DFT results

Within r2SCAN+D3(BJ)-ATM, a neutral S vacancy (site 5 of 7) in TaSn3S7Se in P3m1 (36-atom cell, from the pure elements) is found to have a formation enthalpy of 1.91 eV.
Within PBEsol, an indium substitutional on magnesium (In_Mg) (site 2 of 3) in BaMg6Ag2 in #123 (4.17% In) is found to have a density of states N(E) averaged over approximately EF ± 0.4 eV of 0.495 states/eV per atom.
Within r2SCAN+rVV10, a (100)-oriented YNi4Sb2 surface in #136 (11.1 Å film) (remark: doubtful: the cells may differ in a second way, such as a distortion that only some of them made, so their differences needn't come from the stated change) is found to have a specific surface energy of 1.45 J/m².
In experiments on ScNiGa2 (Cmcm), the volume is 15.59 Å³/atom (diffraction). Within PBEsol, ScNiGa2 in Cmcm is found to have a mean atomic volume of 15.0 A^3/atom.
W2Al5 in P4/mbm was studied in vdW-DF-cx, where its calculated VBM–CBM gap equals 0.00 eV.
NaLi2LaBi2 in C2/m was studied in r2SCAN, where its cell parameter a equals 8.347 Å, its b-axis lattice constant equals 4.819 Å and its unit-cell parameter c equals 7.759 Å.
Nb5Ru in #123 was studied in r2SCAN, where its cell parameter a equals 3.241 Å, its unit-cell parameter c equals 9.819 Å, its crystal density equals 9.107 g/cm3, its mean nearest-neighbour distance equals 2.804 Å and its separation of the closest pair of atoms equals 2.778 Å.
Within PBEsol, neutral antisite tellurium on the yttrium sublattice (Te_Y) (next to 4 Bi and 2 Te) in Y5Bi4Te in #87 (30-atom cell, from the pure elements) (remark: doubtful) is found to have a formation enthalpy of 3.88 eV.
a (110)-oriented TaCoCuAl surface in #216 (6.3 Å film) was studied in r2SCAN, where its specific surface energy equals 2.26 J/m².
Within PBEsol, a (10-11)-oriented IrRh4 surface in #166 (9.3 Å film) is found to have a calculated VBM–CBM gap of 0.00 eV.
Within r2SCAN, a neutral Ca vacancy in CaIr2Zn4 in I4/mmm (28-atom cell) is found to have a density of states N(E) averaged over approximately EF ± 0.4 eV of 0.512 states/eV per atom.
Within PBEsol+DMFT, a (100)-oriented CaFeSn3 surface in #107 (4.7 Å film) is found to have a calculated VBM–CBM gap of 0.00 eV.
Neutral antisite aluminum on the antimony sublattice (Al_Sb) (site 3 of 4) in In2AlAsSb2 in #156 (36-atom cell, from the pure elements) was studied in PET-OMat-S (machine-learned potential), where its formation enthalpy equals 1.99 eV.
Within optB88-vdW, Cs substituting for Ba in BaSn2Ge2 in I4/mmm (1 in 5) (remark: doubtful: it includes the strain energy of another functional's geometry) is found to have a substitution energy of 0.95 eV.
Within TM, a scandium substitutional on tin (Sc_Sn) (10-fold site) in Pt2Sn3 in #194 (4.17% Sc) is found to have a density of states N(E) averaged over approximately EF ± 0.4 eV of 0.327 states/eV per atom.
Within r2SCAN, a neutral Hf vacancy in ScHf2Fe9 in R-3m (36-atom cell) is found to have a mean radial displacement of the defect's first coordination shell (positive outward) of 0.008 Å and a max. displacement of host atoms of 0.156 Å.
Mg2Ge2SbAs2P in #5 was studied in r2SCAN, where its effective mass of electrons equals 0.13 m_0.
Within PET-MAD-S 1.6 (machine-learned potential), a (110)-oriented NbVMo3 surface in #63 (8.5 Å film) is found to have a specific surface energy of 2.96 J/m².
Nb6RhAu in #200 was studied in HISS, where its density of states N(E) averaged over approximately EF ± 0.4 eV equals 0.729 states/eV per atom.
a (010)-oriented Cu2SiSe3 surface in #9 (5.8 Å film) was studied in PBEsol, where its specific surface energy equals 0.31 J/m².
Within LDA+U, a (10-10)-oriented Li3SmBi2 surface in #164 (4.1 Å film) is found to have a net magnetic moment μ of 1.02 μB/atom.
An atomically thin sheet of InSiTe3 in #162 (3 layers) was studied in rev-vdW-DF2, where its ionization potential (IP) equals 5.27 eV.
An indium substitutional on zinc (In_Zn) (site 3 of 3) in Zn7Al in #187 (1 in 21) was studied in r2SCAN, where its substitution energy equals 0.71 eV.
Within PBEsol, a (0001)-oriented Ni3S2 surface in #155 (9.3 Å film) is found to have a specific surface energy of 1.55 J/m².
Within HSE06, a cobalt substitutional on nickel (Co_Ni) in half-Heusler TiNiSb (1 in 8) is found to have a density of states N(E) averaged over approximately EF ± 0.4 eV of 0.613 states/eV per atom.
The (100) surface of BaInAs in Pnma (7.8 Å film) was studied in r2SCAN, where its vacuum work function equals 3.34 eV.
La2Pd3AuP4 in #21 was studied in r2SCAN+SOC, where its density of states N(E) averaged over approximately EF ± 0.4 eV equals 0.329 states/eV per atom.
Within PET-OMat-S (machine-learned potential), HfZr7Fe2Ni2As4 in Cm is found to have a mean atomic volume of 17.8 A^3/atom.
Within r2SCAN, neutral antisite indium on the scandium sublattice (In_Sc) in MgSc2InN in #123 (30-atom cell) is found to have a mean radial displacement of the defect's first coordination shell (positive outward) of 0.110 Å and a max. displacement of host atoms of 0.110 Å.
Within PBEsol, Se substituting for B (3-fold site) in UFe2B6 in Immm (1 in 18) is found to have a density of states N(E) averaged over approximately EF ± 0.4 eV of 0.801 states/eV per atom, a spin polarization P close to the Fermi level of 15.19 %, a cell spin magnetic moment of 3.533 Bohr magnetons and a largest atomic spin magnetic moment of 0.999 Bohr magnetons.
Within r2SCAN, a (110)-oriented CuZnBi surface in #216 (10.9 Å film) is found to have a vacuum work function of 4.36 eV.
An iron substitutional on vanadium (Fe_V) (site 4 of 4) in VOF2 in #1 (1 in 12) was studied in HSE06 (remark: doubtful: the cell isn't fully relaxed), where its calculated largest energy gap near the Fermi level equals 2.263 eV, its calculated ε(lowest unoccupied) − ε(highest occupied) equals 2.263 eV, its cell spin magnetic moment equals 15 Bohr magnetons and its largest atomic spin magnetic moment equals 4.207 Bohr magnetons.